With RPBE, we obtain for FeNiSeTe in P3m1, #156 (1 + 1 superlattice) a density of states within about 0.4 eV of the Fermi energy of 1.095 states/eV per atom, a degree of spin polarisation around E_F of -42.04 % and a maximum atom-resolved spin moment of 2.405 μ_B.
With LDA, we obtain for MgZnO2 in P-4m2 a lattice parameter along the a axis of 3.216 angstrom, a lattice constant c of 4.428 angstrom, a calculated density of 4.411 g cm⁻³, a nearest-neighbor distance averaged over all atoms of 1.950 angstrom and an average distance from Mg to its 4 nearest neighbors of 1.947 angstrom.
Calculations on KNaH₂O₂ in Pm, #6 with PBE yield a formation energy of -1.27 eV per atom.
With PBE, we obtain for a sheet of ZrSeTe a calculated energy gap of 0.33 eV.
With LDA, we obtain for a nanosheet of bismuth sulfide (Bi₂S₃) (two layers, parallel, S over Bi) an E_vac − E_CBM of 5.61 eV.
With PBEsol, we obtain for Cd2TeSe in P4/mmm (3 + 3 superlattice) (remark: doubtful) a density of states within about 0.4 eV of the Fermi energy of 0.283 states/eV per atom.
With PBE, we obtain for perovskite barium stannate (remark: doubtful: it includes the strain energy of another functional's geometry) a formation energy of -2.17 eV per atom.
With PET-OMat-S (machine-learned potential), we obtain for CeYCu₂Zn₂P₄ in Pm, #6 (1 + 1 superlattice) a V/N of 18.2 Å³ per atom.
Calculations on Cd₄TeSSe₂ in P3m1, #156 (2 + 2 superlattice) with PBE (remark: doubtful: so small a gap may close between the k-points) yield a calculated energy gap of 0.03 eV.
With r²SCAN+rVV10, we obtain for CoPtPdNi in Pmmm, #47 (remark: doubtful: it includes the strain energy of another functional's geometry) a formation energy of -0.05 eV per atom.
Calculations on a nanosheet of BiSbSeTe₂ (two layers, turned 180°, Te over Sb) with PBE+D3(BJ) (remark: doubtful) yield an E_vac − E_CBM of 4.41 eV.
With PW91, we obtain for TaWSiGe in Pmm2, #25 (2 + 2 superlattice) a density of states within about 0.4 eV of the Fermi energy of 0.470 states/eV per atom.
With PBEsol, we obtain for BaSrTi2O6 in Pmma (2 + 2 superlattice) (remark: doubtful) a harmonic average of the effective mass of holes over crystal directions of 1.182 m₀.
With optB88-vdW, we obtain for a nanosheet of zirconium disulfide (ZrS₂) an E_vac − E_VBM of 6.86 eV.
Calculations on Ru₄Ir₂CoNi in P4/mmm, #123 (1 + 1 superlattice) with r2SCAN yield a density of states within about 0.4 eV of the Fermi energy of 1.265 states/eV per atom.
Calculations on a nanosheet of WSSe (two layers, turned 180°, S over W) with LDA (remark: doubtful) yield an E_vac − E_VBM of 4.60 eV.
With PBE+D3(BJ), we obtain for a nanosheet of WSeTe (two layers, parallel, Te over a hollow) a lattice parameter along the a axis of 3.395 angstrom, a nearest-neighbor distance averaged over all atoms of 2.606 angstrom, a distance between the outermost atomic planes of 10.14 angstrom and a distance between the centres of the two layers of 6.627 angstrom.
With PBEsol, we obtain for AlGaPAs in P3m1, #156 (3 + 3 superlattice) (remark: doubtful) a one-third of the trace of the high-frequency dielectric tensor of 10.32 and a mean long-wavelength refractive index of 3.213.
Calculations on V₄Ga₂PN in P-6m2, #187 (2 + 2 superlattice) with PBEsol (remark: doubtful: it includes the strain energy of another functional's geometry) yield a formation energy of -0.58 eV per atom.
With r²SCAN+D3(BJ), we obtain for hcp cadmium in P6₃/mmc, #194 a density of states within about 0.4 eV of the Fermi energy of 0.216 states/eV per atom.
Calculations on YAuSn in P63mc with PBEsol (remark: doubtful) yield a density of states within about 0.4 eV of the Fermi energy of 0.173 states/eV per atom.
When GaSb (F-43m) is measured, the formation enthalpy is -41.9 kJ/mol. With SCAN, we obtain for wurtzite GaSb in P63mc (remark: doubtful: it includes the strain energy of another functional's geometry) a formation energy of -0.14 eV per atom.
Calculations on ordered PbS₀.₅Se₀.₅ in P3m1, #156 with PET-MAD-S 1.6 (machine-learned potential) yield an elastic constant C44 of 27.89 GPa.
With MACE-MPA-0 (machine-learned potential), we obtain for FePdNi₂ in P4/mmm, #123 a G_H of 90.36 GPa, a Hill Young's modulus E_H of 233.3 GPa, an elastic constant C11 of 253.5 GPa, an elastic constant C12 of 140.2 GPa, an elastic constant C13 of 149.8 GPa and an elastic constant C33 of 294.4 GPa.
Calculations on Co₂Ni₂SiGe₃ in P1, #1 (2 + 2 superlattice) with MACE-MPA-0 (machine-learned potential) yield a bulk modulus B of 150 GPa.
With revPBE, we obtain for SrCaFe2O4 in P4/mmm (1 + 1 superlattice) a net magnetic moment μ of 0.74 Bohr magnetons per atom.
With r²SCAN+rVV10, we obtain for a nanosheet of platinum diselenide (PtSe₂) (two layers, parallel, Se over Se) an E_vac − E_VBM of 5.60 eV.
With MACE-MPA-0 (machine-learned potential), we obtain for Si₆GeCSn₄ in Pc, #7 (2 + 2 superlattice) a G_H of 22.45 GPa, a Hill Young's modulus E_H of 59.78 GPa, a Poisson's ratio (Voigt–Reuss–Hill average) of 0.331, a longitudinal wave velocity of the polycrystalline aggregate of 4.450 km s⁻¹, a transverse wave speed c_T in a polycrystalline solid of 2.236 km s⁻¹ and a Debye characteristic temperature from elastic data of 264.7 K.
Calculations on ordered PtGe₀.₅Si₀.₅ in Pmc2₁, #26 with MACE-MPA-0 (machine-learned potential) yield a Debye characteristic temperature from elastic data of 269.8 K.
Calculations on a sheet of CdBr2 (two layers, parallel, Br over a deeper Br) with rev-vdW-DF2 yield an E_vac − E_VBM of 7.35 eV.
With GW (G0W0@PBE), we obtain for ordered LiBr₀.₅Cl₀.₅ in R-3m, #166 (1 + 1 superlattice) a calculated energy gap of 7.35 eV.
Calculations on ordered Cd₀.₂₅Mg₀.₇₅Se in Cm, #8 with PET-MAD-S 1.6+D3(BJ) (machine-learned potential) yield a V/N of 26.5 Å³ per atom.